Computed values

[HSE06@PBE] Mg2CdZn3O6 (#8), +1% biaxial strain in the (001) plane: calculated lowest direct band-gap energy E_dir = 2.536 eV
[MACE-MPA-0 (machine-learned potential)] Nb2WMoSe8 (#25) (remark: doubtful: it includes the strain energy of another functional's geometry): ΔEf = -0.73 eV per atom
[DFT-r2SCAN] B2 cobalt aluminide (#221), +1% biaxial strain in the (110) plane: DOS near EF (about ±0.2 eV) = 0.371 states/eV per atom, average vF = 3.167 10⁵ m/s, strain energy per atom = 3.042 meV/atom, ⟨σ∥⟩ (tension positive) = 4.241 GPa
[PBE0@PBE] ordered Mg2Si0.5Ge0.5 (#166), +1.6% biaxial strain in the (0001) plane, other dimensions held: calculated lowest direct band-gap energy E_dir = 1.872 eV
[DFT-PBE] ScGaAl2N4 (#8): frequency of the lowest Γ-point optical mode (negative values denote imaginary frequencies) = 172.7 cm-1, mean clamped-ion dielectric constant = 5.567, directionally averaged long-wavelength refractive index = 2.360
[DFT-PBEsol] WN (P63mc): volume per atom = 11.6 Å³ per atom [lab value: WN (P-6m2): volume = 10.23 Å³/atom (diffraction)]
[rev-vdW-DF2] HfTiO4 (P21/m): calculated band gap Eg = 2.87 eV [lab value: HfTiO4 (orthorhombic, Pbcn): optical gap = 3.42 eV (film, annealed, indirect allowed transition, XPS Hf:Ti 0.38:0.62, optical absorption)]
[rev-vdW-DF2] MoO3 (molybdenum(VI) oxide) (#63): ΔE (vs. P21/c phase) = 45.75 meV/atom